Computed values

When Co5AlCu (space group I4mm) is calculated with r²SCAN, the magnetic moment is 1.15 μB per atom.
We ran DFT-LDA on HfTaGe (space group P4/nmm, #129) (at 7.5 GPa) and found that its density of states within about 0.2 eV of the Fermi level is 0.351 states/eV per atom.
When ordered Mg0.2Cd0.4Zn0.4O (space group I-4m2, #119) is calculated with GGA-PBEsol, the volume is 13.5 Å³ per atom.
When carbon dioxide (CO2) (space group Cmce, #64) is calculated with SOGGA11, the electron effective mass is 1.90 electron masses.
When Cr3Au5 (space group Cmmm) is calculated with r²SCAN (remark: not the ground state; doubtful: it includes the strain energy of another functional's geometry), the formation energy is 0.00 eV per atom.
When Ru4NiCu3Al8 (space group Amm2, #38) (+1% biaxial strain in the (010) plane) is calculated with GGA-PBEsol, the density of states within about 0.4 eV of the Fermi level is 0.355 states/eV per atom, the energy relative to the unstrained cell is 2.248 meV/atom and the mean in-plane stress, positive in tension is 2.845 GPa.
We ran GW (G0W0@HSE06) on silver thiophosphate (Ag3PS4) (space group I-42m, #121) and found that its calculated smallest direct gap is 2.742 eV. In the lab, Ag3PS4 (Pmn21) shows a band gap of 2.43 eV (powder, diffuse reflectance).
When InGa6As7 (space group R3m, #160) is calculated with GFN1-xTB (tight binding), the volume is 24.2 Å³ per atom.
We ran r²SCAN on TiRuAl3 (space group P3m1, #156) and found that its density of states within about 0.2 eV of the Fermi level is 0.417 states/eV per atom.
We ran DFT-LDA on Ta2Mn4FeIr (space group Pm, #6) (remark: not the ground state) and found that its density of states within about 0.2 eV of the Fermi level is 1.170 states/eV per atom, its spin polarisation near the Fermi level is -8.46 % and its largest spin moment on one atom is 1.265 μB.
We ran HSE12 on La2YBiO4Te2 (space group Amm2, #38) and found that its calculated smallest direct gap is 2.341 eV.
When GeAs4S7 (space group P-3m1, #164) (on the lattice of GeSb4S7) is calculated with TASK, the electron effective mass is 0.23 electron masses.
We ran PBEsol+DMFT on NaSr2Fe2N3 (space group C2/c, #15) (-1.5% uniaxial strain along [100]) and found that its largest lasting moment of a d shell in the paramagnet is 2.477 μB and its largest instantaneous moment of a d shell is 2.772 μB.
We ran PBEsol+DMFT on Sc2MnCuSi4 (space group Amm2, #38) (+1.2% biaxial strain in the (001) plane) and found that its calculated band gap is 0.00 eV.
We ran MACE-MPA-0 (machine-learned potential) on CrNi2Te4 (space group C2/m, #12) and found that its volume is 21.7 Å³ per atom.
We ran HSE06+BSE on LaYbH2O4 (space group Pm, #6) (-2.4% biaxial strain in the (100) plane) and found that its reflectance at 589 nm is 11.36 % and its refractive index at 589 nm is 2.017.
We ran r²SCAN on BaPbHgO2Br2 (space group Cm) and found that its electron effective mass is 0.79 electron masses.
We ran GGA-PBEsol on Ba3La6CoRu2 (space group P-31m) and found that its density of states within about 0.4 eV of the Fermi level is 0.987 states/eV per atom, its shear modulus (Hill average) is 10.12 GPa, its Young's modulus (Hill average) is 26.38 GPa, its elastic constant C11 is 48.97 GPa, its elastic constant C12 is 16.94 GPa and its elastic constant C13 is 12.46 GPa.
We ran HSE on PtZr3S6Se2 (space group R-3m) and found that its volume is 23.3 Å³ per atom.
When Pd4Cu3Ge (space group I4/mmm) (+2.4% biaxial strain in the (001) plane) is calculated with r2SCAN-L, the calculated band gap is 0.00 eV.
We ran optPBE-vdW on As4SeS (space group P-3m1) and found that its density of states within about 0.4 eV of the Fermi level is 0.446 states/eV per atom.
When Ba2BiNbO6 (space group C2/m, #12) is calculated with DD-RSH-CAM, the calculated band gap is 3.69 eV. Experimentally, Ba2BiNbO6 (double perovskite, R-3) has a band gap of 2.8 eV (film, 300 K, UV-vis-NIR absorption).
When Hf3VCo4 (space group P4/mmm) is calculated with MACE-MPA-0 (machine-learned potential), the elastic constant C44 is 53.77 GPa, the Poisson's ratio (Hill average) is 0.358, the longitudinal speed of sound in a polycrystal is 4.319 km/s, the transverse speed of sound in a polycrystal is 2.030 km/s and the elastic Debye temperature is 278.2 K.
We ran r²SCAN on Ac2OH4 (space group R-3m, #166) and found that its electron effective mass is 1.24 electron masses.